According to HSE06, InGa₅Al₂As₈ (space group C2) (under an applied pressure of 4.5 GPa) has a theoretical electronic band gap of 1.75 eV.
According to r2SCAN, monoclinic indium germanate has a hole effective mass (harmonic mean over directions) of 1.361 m₀.
According to r2SCAN, HfTiPt₃Ni₃ (space group Fmmm) (under an applied pressure of 6 GPa) has a DOS near EF (about ±0.4 eV) of 0.436 states/eV per atom.
According to EAM (force field), Fe₂Pd₂Ni₃ (space group C2/m) ((001) biaxial strain, ε = +1.6%) has a V/N of 12.5 Å³ per atom.
At the PBEsol level, CdHgZn2S4 (space group I-42m) shows a formation enthalpy of -0.59 eV per atom.
At the PBEsol level, Ga₄NAs₃ (space group Cm) (under an applied pressure of 5 GPa) shows a DOS near EF (about ±0.2 eV) of 0.057 states/eV per atom.
According to rMS-RPBEl, TaAlGe (space group Cmcm) has a V/N of 16.2 Å³ per atom.
At the PET-OMAD-S (machine-learned potential) level, ZnInGeN₃ (space group Cc) shows a minimum optical phonon frequency ω_min at the Γ point (imaginary modes negative) of 102.9 cm^-1.
According to PET-OMat-S (machine-learned potential), RbZnCrF6 (space group P312) has an arithmetic mean of the Voigt and Reuss shear moduli of 14.11 GPa, a Young's modulus (Voigt–Reuss–Hill average) of 37.23 GPa, an elastic stiffness constant C11 of 71.68 GPa, an elastic stiffness constant C12 of 37.05 GPa, an elastic stiffness constant C13 of 19.92 GPa and an elastic stiffness constant C33 of 37.16 GPa.
At the PBEsol level, Pd₉NiSn₂ (space group P4/mmm) shows a ρ of 11.57 g/cm3, a ⟨dNN⟩ of 2.731 Å, an a-axis length of 3.953 Å, a lattice parameter c of 11.52 Å and an average distance from the Sn site to its 12 nearest neighbors of 2.796 Å.
According to r2SCAN, MgCo₂B₂ (space group I4/mmm) has a DOS near EF (about ±0.2 eV) of 0.234 states/eV per atom, an arithmetic mean of the Voigt and Reuss shear moduli of 117.4 GPa, a Young's modulus (Voigt–Reuss–Hill average) of 292.8 GPa, an elastic stiffness constant C11 of 321.2 GPa, an elastic stiffness constant C12 of 155.0 GPa and an elastic stiffness constant C13 of 117.3 GPa.
According to WC, tellurium (space group Pm3̄m) has a V/N of 31.2 Å³ per atom. Experimentally, Te (P3121) has a volume of 34.00 Å³/atom (diffraction).
At the r2SCAN+rVV10 level, PtGeO₂ (space group P4/nmm) shows a ρ of 10.02 g/cm3, a ⟨dNN⟩ of 2.030 Å, an a-axis length of 3.423 Å, a lattice parameter c of 8.482 Å and an average distance from the Pt site to its 4 nearest neighbors of 2.217 Å.
According to r2SCAN, Ag₈Cu (space group C2/m) has a distance from copper to the closest atom in its first coordination shell of 2.708 Å and a maximum distance from Cu to its first-shell neighbors of 3.056 Å.
According to HSE06, CaZn₂O₃ (space group Immm) (constrained to the SrZn₂O₃ lattice) has a theoretical minimum direct energy gap of 3.401 eV, a hole effective mass (harmonic mean over directions) of 1.096 m₀, an arithmetic mean of the Voigt and Reuss shear moduli of 38.14 GPa, a Young's modulus (Voigt–Reuss–Hill average) of 101.8 GPa, a Hill-averaged Poisson ratio of 0.335 and an isotropic aggregate VP of 5.598 km/s.
According to r2SCAN, PtAuO₂ (space group P2/m) (-2% uniaxial strain parallel to [001]) has a maximum distance from Au to its first-shell neighbors of 3.344 Å and a mean transverse strain ε_trans of 1.020 %.